compound  space group  functional  volume [Å³ per atom]  experiment
CuAl3  C2/m  PBEsol  15  -
rhombohedral ordered LiAgCl₁.₅Br₀.₅  No. 160  PBEsol  19  -
CsCd4As3  C2/m  PBEsol  27  CsCd4As3 (P4/mmm): volume 27.29 Å³/atom (200 K, diffraction)
Pd  Fm-3m  PBEsol  15  volume 14.71 Å³/atom (diffraction)
monoclinic ordered Zr₀.₅Ti₀.₅Se₂  No. 10  PBE+D3(BJ)  22  volume 23.13 Å³/atom (diffraction)
TiCo2Al  P4/mmm  MACE-MPA-0 (machine-learned potential)  12  -
rhombohedral Cd₂Al₃CrS₈  No. 166  PBE  20  -
monoclinic CdIn₂  No. 12  PBEsol  24  -
B1 PbSe  -  GFN1-xTB (tight binding)  26  volume 28.71 Å³/atom (diffraction)
TiO2  P3121  rigid-ion Morse (force field)  19  TiO2 (P42/mnm): volume 10.40 Å³/atom (diffraction)
CoIr3  Pm-3m  PBE  14  -
Ga4Al3BN4As4  P3m1  PBEsol  16  -
orthorhombic ordered Cd₀.₅Zn₀.₅Se  No. 26  PET-OMat-S+D3(BJ) (machine-learned potential)  26  -
tetragonal LaSiGeTaO₈  No. 119  PBEsol  12  -
alpha-quartz SiO2  P3221  non-SCC DFTB (tight binding)  12  volume 12.62 Å³/atom (diffraction)
monoclinic Mg₃Al₂Cd₂  No. 8  PET-OMat-S (machine-learned potential)  21  -
3R-MoS₂  No. 160  PET-OMAD-S+D3(BJ) (machine-learned potential)  16  volume 17.61 Å³/atom (diffraction)
monoclinic ordered ZnSe₀.₂₅S₀.₇₅  No. 8  PBE  21  -
CoP2  P21/c  PET-MAD-S 1.6+D3(BJ) (machine-learned potential)  13  -
Ta3Nb3C5N  C2  PET-OMat-S (machine-learned potential)  12  -
AlIn3Sb4  P-43m  PET-OMAD-S+D3(BJ) (machine-learned potential)  32  -
tetragonal Cs₂PdHgCl₆  No. 139  PBE  32  volume 30.03 Å³/atom (diffraction)
monoclinic HfSnS₂Se₂  No. 6  rev-vdW-DF2  25  -
LiAlS2  P3m1  PBEsol  20  -